Simulation summary

| Crystal | Space group | Functional | Volume per atom [Å3/atom] | measured |
|---|---|---|---|---|
| PtSn | Pnma | HSE | 19.3 | PtSn (P63/mmc): volume 19.78 Å³/atom (diffraction) |